In4As3P [P-43m] by QSGW with the vertex → vertex-corrected QSGW band gap 0.72 eV, smallest direct gap in vertex-corrected quasiparticle self-consistent GW 0.72 eV
MgAs2O6 [P-31m] by QSGW with the vertex → vertex-corrected QSGW band gap 6.78 eV, smallest direct gap in vertex-corrected quasiparticle self-consistent GW 6.91 eV
rhombohedral ordered GeTe$_{0.875}$Se$_{0.125}$ [R3m, rhombohedral] by QSGW with the vertex → vertex-corrected QSGW band gap 0.63 eV
orthorhombic Ba$_3$Sr$_4$O$_7$ [Immm, orthorhombic] by QSGW with the vertex → vertex-corrected QSGW band gap 5.85 eV, smallest direct gap in vertex-corrected quasiparticle self-consistent GW 5.90 eV
cubic ordered Mg$_{0.25}$Cd$_{0.75}$S [P$\bar{4}$3m, cubic] by QSGW with the vertex → vertex-corrected QSGW band gap 3.31 eV, smallest direct gap in vertex-corrected quasiparticle self-consistent GW 3.31 eV
cubic ordered Mg$_{0.75}$Zn$_{0.25}$Te [P$\bar{4}$3m, cubic] by QSGW with the vertex → vertex-corrected QSGW band gap 3.51 eV, smallest direct gap in vertex-corrected quasiparticle self-consistent GW 3.51 eV
hexagonal Ba$_3$(BO$_3$)As [P6$_3$/mmc, hexagonal] by QSGW with the vertex → vertex-corrected QSGW band gap 3.16 eV, smallest direct gap in vertex-corrected quasiparticle self-consistent GW 3.29 eV
rhombohedral GaGeSe [R$\bar{3}$m, rhombohedral] by QSGW with the vertex → vertex-corrected QSGW band gap 1.40 eV, smallest direct gap in vertex-corrected quasiparticle self-consistent GW 1.40 eV
6H-SiC by QSGW with the vertex → vertex-corrected QSGW band gap 3.46 eV, smallest direct gap in vertex-corrected quasiparticle self-consistent GW 4.65 eV [lab value: band gap 3.0 eV (6H, 300 K); SiC (3C, F-43m): smallest direct gap 6.0 eV (298 K)]
tetragonal ZnGa$_2$SiAs$_4$ [I$\bar{4}$2m, tetragonal] by QSGW with the vertex → vertex-corrected QSGW band gap 1.94 eV, smallest direct gap in vertex-corrected quasiparticle self-consistent GW 1.94 eV
Al4SiC4 [P63mc] by QSGW with the vertex → vertex-corrected QSGW band gap 2.59 eV, smallest direct gap in vertex-corrected quasiparticle self-consistent GW 3.28 eV [lab value: band gap 2.5 eV (hexagonal wurtzite-type Al4SiC4, phase modulated spectroscopic ellipsometry), smallest direct gap 3.2 eV (hexagonal wurtzite-type Al4SiC4, phase modulated spectroscopic ellipsometry)]
orthorhombic LaScSe$_3$ [Pnma, orthorhombic] by QSGW with the vertex → vertex-corrected QSGW band gap 0.98 eV, smallest direct gap in vertex-corrected quasiparticle self-consistent GW 0.98 eV
tetragonal Be$_2$SnGeP$_4$ [I$\bar{4}$, tetragonal] by QSGW with the vertex → vertex-corrected QSGW band gap 1.87 eV, smallest direct gap in vertex-corrected quasiparticle self-consistent GW 2.06 eV
CaFe2O4-type BaLa$_2$O$_4$ by QSGW with the vertex → vertex-corrected QSGW band gap 6.06 eV, smallest direct gap in vertex-corrected quasiparticle self-consistent GW 6.09 eV
tetragonal AgHg$_2$GaSe$_4$ [I$\bar{4}$2m, tetragonal] by QSGW with the vertex → vertex-corrected QSGW band gap 0.76 eV, smallest direct gap in vertex-corrected quasiparticle self-consistent GW 0.76 eV
ZrSiO4 [I41/amd] by QSGW with the vertex → vertex-corrected QSGW band gap 8.16 eV, smallest direct gap in vertex-corrected quasiparticle self-consistent GW 8.47 eV [lab value: band gap 6.5 eV (body-centred tetragonal, approximate experimental value)]
rhombohedral Li$_2$Cd$_2$O$_3$ [R$\bar{3}$m, rhombohedral] by QSGW with the vertex → vertex-corrected QSGW band gap 3.50 eV, smallest direct gap in vertex-corrected quasiparticle self-consistent GW 3.50 eV
sinoite (Si$_2$ON$_2$) by QSGW with the vertex → vertex-corrected QSGW band gap 8.07 eV, smallest direct gap in vertex-corrected quasiparticle self-consistent GW 8.07 eV
orthorhombic SnO [Pmn2$_1$, orthorhombic] by QSGW with the vertex → vertex-corrected QSGW band gap 2.82 eV, smallest direct gap in vertex-corrected quasiparticle self-consistent GW 3.43 eV [lab value: SnO (P4/nmm): band gap 0.7 eV, smallest direct gap 2.27 eV]
trigonal BiGeTe$_3$ [P$\bar{3}$1m, trigonal] by QSGW with the vertex → vertex-corrected QSGW band gap 0.54 eV, smallest direct gap in vertex-corrected quasiparticle self-consistent GW 0.59 eV
tetragonal Ag$_2$CdGeTe$_4$ [I$\bar{4}$, tetragonal] by QSGW with the vertex → vertex-corrected QSGW band gap 1.06 eV, smallest direct gap in vertex-corrected quasiparticle self-consistent GW 1.06 eV
cubic ZnTe [F$\bar{4}$3m, cubic] by QSGW with the vertex → vertex-corrected QSGW band gap 2.81 eV, smallest direct gap in vertex-corrected quasiparticle self-consistent GW 2.81 eV [lab value: band gap 2.3 eV (300 K), band gap 2.25 eV (cubic, 300 K)]
cubic PtSnSe [P2$_1$3, cubic] by QSGW with the vertex → vertex-corrected QSGW band gap 0.71 eV, smallest direct gap in vertex-corrected quasiparticle self-consistent GW 1.01 eV
monoclinic Ba$_2$GeSe$_4$ [P2$_1$/m, monoclinic] by QSGW with the vertex → vertex-corrected QSGW band gap 3.15 eV, smallest direct gap in vertex-corrected quasiparticle self-consistent GW 3.15 eV
orthorhombic Ag$_2$SnTe$_2$Se [Cmc2$_1$, orthorhombic] by QSGW with the vertex → vertex-corrected QSGW band gap 0.72 eV, smallest direct gap in vertex-corrected quasiparticle self-consistent GW 0.72 eV
rhombohedral Sc$_2$GeTe$_4$ [R$\bar{3}$m, rhombohedral] by QSGW with the vertex → vertex-corrected QSGW band gap 1.21 eV, smallest direct gap in vertex-corrected quasiparticle self-consistent GW 1.56 eV
HgTe [P3221] by QSGW with the vertex → vertex-corrected QSGW band gap 0.95 eV, smallest direct gap in vertex-corrected quasiparticle self-consistent GW 1.20 eV [lab value: HgTe (F-43m): band gap 0.0 eV (300 K); HgTe (phase not stated): band gap 0.0 eV (zero-gap material)]
rhombohedral ordered ZnTe$_{0.25}$Se$_{0.75}$ [R3m, rhombohedral] by QSGW with the vertex → vertex-corrected QSGW band gap 2.02 eV, smallest direct gap in vertex-corrected quasiparticle self-consistent GW 2.02 eV
cubic ordered Ga$_{0.25}$Al$_{0.75}$P [P$\bar{4}$3m, cubic] by QSGW with the vertex → vertex-corrected QSGW band gap 2.64 eV, smallest direct gap in vertex-corrected quasiparticle self-consistent GW 2.64 eV
tetragonal Ga$_2$BiP [I$\bar{4}$2d, tetragonal] by QSGW with the vertex → vertex-corrected QSGW band gap 0.47 eV, smallest direct gap in vertex-corrected quasiparticle self-consistent GW 0.47 eV
monoclinic Li$_4$C$_3$ [C2/m, monoclinic] by QSGW with the vertex → vertex-corrected QSGW band gap 2.52 eV, smallest direct gap in vertex-corrected quasiparticle self-consistent GW 3.68 eV
kyawthuite (BiSbO$_4$) [C2/c, monoclinic] by QSGW with the vertex → vertex-corrected QSGW band gap 5.22 eV, smallest direct gap in vertex-corrected quasiparticle self-consistent GW 5.35 eV